Calculated properties

formula	symmetry	system	method	remark	result	measured
Cu2SiS3	Cmc21	-	HSE06	-	unit-cell parameter a 11.01 angstrom; lattice constant b 6.424 angstrom; cell parameter along the c axis 6.059 angstrom	a = 3.684, c = 6.004 Å (high-temperature form, 298 K, on the paper's own axes)
YBiO<sub>4</sub>	P2/c, monoclinic	S<sub>O</sub> defect (next to 1 Bi and 2 Y), 1 out of 16	r2SCAN	-	unit-cell parameter a 5.349 angstrom; lattice constant b 5.662 angstrom; cell parameter along the c axis 5.524 angstrom; mean dopant-site bond length (CN = 3) 2.548 angstrom; relative change in volume per atom 5.481 %	-
β-gallium(II) sulfide	-	-	r2SCAN+D3(BJ)	-	unit-cell parameter a 3.581 angstrom; cell parameter along the c axis 15.51 angstrom	a = 3.587, c = 15.492 Å (hexagonal)
Sb<sub>2</sub>Ga<sub>2</sub>SSe<sub>5</sub>	Cm, monoclinic	-	r2SCAN+D3(BJ)	-	unit-cell parameter a 19.81 angstrom; lattice constant b 3.734 angstrom; cell parameter along the c axis 6.876 angstrom; density 5.532 g/cm3; average nearest-neighbour interatomic distance 2.586 angstrom; conventional-cell β 107.1 deg	-
RbSO4F	P-1, triclinic	phosphorus incorporated on the sulfur sublattice, P doping level: 25%	r2SCAN	-	unit-cell parameter a 5.546 angstrom; lattice constant b 5.579 angstrom; cell parameter along the c axis 7.541 angstrom; mean dopant-site bond length (CN = 3) 1.507 angstrom; relative change in volume per atom 1.172 %	-
Bi<sub>2</sub>O<sub>2</sub>Se (bismuth oxyselenide)	I4/mmm, tetragonal	Zn<sub>Bi</sub> defect, 1 out of 10	r2SCAN	-	unit-cell parameter a 3.870 angstrom; cell parameter along the c axis 12.36 angstrom; mean dopant-site bond length (CN = 4) 2.027 angstrom; relative change in volume per atom -0.565 %	-
NiAs-type SnCu	P63/mmc	Fe substituting for Sn, 1 in 16	r2SCAN	-	unit-cell parameter a 4.107 angstrom; cell parameter along the c axis 5.008 angstrom; mean dopant-site bond length (CN = 6) 2.635 angstrom; relative change in volume per atom -1.648 %	-
Ca<sub>3</sub>Pd<sub>4</sub>Al<sub>4</sub>	I-42m, tetragonal	-	r2SCAN	-	unit-cell parameter a 7.716 angstrom; cell parameter along the c axis 7.715 angstrom	-
Rb2NaMnF6	I4/mmm	-	r2SCAN	-	unit-cell parameter a 5.873 angstrom; cell parameter along the c axis 8.706 angstrom	a = 5.915, c = 8.66 Å (diffraction)
WSTe	-	two-dimensional crystal	HSE06	-	unit-cell parameter a 3.333 angstrom; distance between the outermost atomic planes 3.359 angstrom	-
Sr<sub>2</sub>Pt<sub>3</sub>Al<sub>4</sub>Ge	P-4m2, tetragonal	-	r2SCAN	-	unit-cell parameter a 4.373 angstrom; cell parameter along the c axis 10.45 angstrom	-
WAs<sub>2</sub> (tungsten diarsenide)	C2/m, monoclinic	Ge<sub>As</sub> defect (6-fold site), 1 out of 24	r2SCAN	-	unit-cell parameter a 9.080 angstrom; lattice constant b 3.344 angstrom; cell parameter along the c axis 7.710 angstrom; mean dopant-site bond length (CN = 6) 2.613 angstrom; relative change in volume per atom -0.161 %	-
Sr<sub>4</sub>MnSnO<sub>8</sub>	P4/mmm, tetragonal	P<sub>O</sub> defect (next to 1 Sn), 1 out of 16	r2SCAN	not the ground state	unit-cell parameter a 3.981 angstrom; cell parameter along the c axis 12.91 angstrom; average distance from the dopant site to its nearest neighbor 2.545 angstrom; relative change in volume per atom 5.261 %	-
NiB	C2/c	-	r2SCAN	-	unit-cell parameter a 4.155 angstrom; lattice constant b 4.156 angstrom; cell parameter along the c axis 7.618 angstrom	-
RuRh<sub>6</sub>Pd	P4/mmm, tetragonal	-	r2SCAN	-	unit-cell parameter a 3.806 angstrom; cell parameter along the c axis 7.636 angstrom	-
TaCoNiAl	F-43m, cubic	-	PBEsol	-	unit-cell parameter a 5.898 angstrom	-
CuIrS2	C2/m	-	HSE06	-	unit-cell parameter a 12.42 angstrom; lattice constant b 3.565 angstrom; cell parameter along the c axis 6.278 angstrom; density 7.872 g/cm3; average nearest-neighbour interatomic distance 2.277 angstrom; conventional-cell β 103.9 deg	-
Ca<sub>2</sub>RhPdN	P4/mmm, tetragonal	-	r2SCAN	-	unit-cell parameter a 4.961 angstrom; cell parameter along the c axis 3.748 angstrom	-
baddeleyite titanium dioxide	-	As<sub>Ti</sub> defect, dopant: As, 25%	PBEsol	-	unit-cell parameter a 4.829 angstrom; lattice constant b 4.798 angstrom; cell parameter along the c axis 5.081 angstrom; mean dopant-site bond length (CN = 7) 2.051 angstrom; relative change in volume per atom 1.780 %	-
La<sub>4</sub>Pt<sub>3</sub>Ag	Pmm2, orthorhombic	Au<sub>Ag</sub> defect, 1 out of 4	r2SCAN	-	unit-cell parameter a 4.006 angstrom; lattice constant b 4.649 angstrom; cell parameter along the c axis 11.18 angstrom; mean dopant-site bond length (CN = 9) 3.130 angstrom; relative change in volume per atom -0.182 %	-
CdZn<sub>2</sub>Te<sub>3</sub>	Cmc2<sub>1</sub>, orthorhombic	-	r2SCAN	-	unit-cell parameter a 13.25 angstrom; lattice constant b 7.654 angstrom; cell parameter along the c axis 7.250 angstrom	-
6H-BaFeO<sub>3</sub>	P6<sub>3</sub>/mmc, hexagonal	As<sub>Fe</sub> defect (site 2 of 2), 1 out of 6	r2SCAN	-	unit-cell parameter a 5.641 angstrom; cell parameter along the c axis 13.71 angstrom; mean dopant-site bond length (CN = 6) 1.858 angstrom; relative change in volume per atom 0.876 %	-
Mg<sub>2</sub>TiO<sub>4</sub> (magnesium orthotitanate)	P4<sub>1</sub>22, tetragonal	Sb<sub>Mg</sub> defect (4-fold site), 1 out of 8	HSE06	-	unit-cell parameter a 6.033 angstrom; cell parameter along the c axis 8.525 angstrom; mean dopant-site bond length (CN = 4) 2.107 angstrom; relative change in volume per atom 3.726 %	-
Ca<sub>4</sub>LuB<sub>3</sub>O<sub>10</sub>	Cm, monoclinic	Al<sub>B</sub> defect (site 2 of 2), 1 out of 6	r2SCAN	-	unit-cell parameter a 8.181 angstrom; lattice constant b 16.09 angstrom; cell parameter along the c axis 3.474 angstrom; mean dopant-site bond length (CN = 3) 1.719 angstrom; relative change in volume per atom 2.438 %	-